DFT results

According to LDA, monoclinic C5H5FBrN (space group P2_1/m, #11) (under 3 GPa) has a calculated band-gap energy of 2.37 eV.
According to HSE06, cubic PdAl2 (space group Fm-3m, #225) (-1.5% (110) biaxial strain, out-of-plane dimension fixed) has a calculated band-gap energy of 0.00 eV.
According to mBJ, orthorhombic BaGa4O7 (space group Pmn2_1, #31) has a calculated band-gap energy of 4.80 eV.
According to PBEsol+D3(BJ), triclinic C30H12O4 (space group P-1, #2) (under 8 GPa) has a calculated band-gap energy of 0.99 eV. As measured, C30H12O4 (P-1) has an optical gap of 2.2 eV (film, UV-vis absorption onset).
According to HSE12s, orthorhombic Ta3Mo5 (space group Imm2, #44) has a calculated band-gap energy of 0.00 eV.
According to HSE12s, SnGeSSe3 (space group P3m1) (+2.4% biaxial strain in the (0001) plane, other dimensions held) has a calculated band-gap energy of 0.69 eV.
According to PBEsol, trigonal Cd2ZnS2Se (space group P3m1, #156) (under 1.5 GPa) has a calculated band-gap energy of 0.62 eV.
At the GW (G0W0 from PBE) level, D022 tantalum trialuminide shows a calculated band-gap energy of 0.00 eV. Experiment gives it a band gap of 0 eV (metallic, no gap).
According to SOGGA, trigonal SrMg5P4 (space group P-3m1, #164) has a calculated band-gap energy of 1.03 eV.
At the HSE12s level, trigonal Sn2GeSeTe2 (space group P3m1, #156) shows a calculated band-gap energy of 0.52 eV.
At the HSE06+D3(BJ) level, monoclinic C6H7N3O3 (space group P2_1/c, #14) shows a calculated band-gap energy of 4.16 eV.
At the LDA (VWN) level, cubic NiAuCuIn (space group F-43m, #216) shows a calculated band-gap energy of 0.00 eV.
According to mBEEF, orthorhombic Sc2CoAs (space group Amm2, #38) has a calculated band-gap energy of 0.00 eV.
According to HISS+SOC, triclinic AlAsSSe3 (space group P1, #1) (with the lattice vectors of AlPSSe3) has a calculated band-gap energy of 2.18 eV.
At the HSE06 level, monoclinic AuBiTe (space group C2/c, #15) (+2.4% (001) biaxial strain, out-of-plane dimension fixed) shows a calculated band-gap energy of 0.53 eV.
According to GW (G0W0 from PBE), orthorhombic ordered HfSn0.5Si0.5O4 (space group Imm2, #44) has a calculated band-gap energy of 4.26 eV.
According to HSE06, CrH3 (space group Pm-3m) has a calculated band-gap energy of 0.00 eV.
According to HISS, tetragonal CaY2GaO (space group P4/mmm, #123) has a calculated band-gap energy of 0.00 eV.
According to HSE06, tetragonal scheelite BiVO4 (space group I41/a) (-2% uniaxial strain along [001]) has a calculated band-gap energy of 3.35 eV.
According to LDA, tetragonal Y4HfRh5 (space group P4/mmm, #123) has a calculated band-gap energy of 0.00 eV.
At the PBEsol level, monoclinic Ru3OsTe4Se4 (space group C2/m, #12) shows a calculated band-gap energy of 0.00 eV.
According to r²SCAN, Zr2Cr2CN3 (space group Imm2) (on the lattice of Zr2Mo2CN3) has a calculated band-gap energy of 0.00 eV.
At the HSE12 level, chalcopyrite silver aluminum selenide (space group I-42d, #122) shows a calculated band-gap energy of 2.60 eV. As measured, it has a band gap of 2.5 eV.
At the rev-vdW-DF2 level, rhombohedral Pd2Te3 (space group R-3m, #166) shows a calculated band-gap energy of 0.00 eV.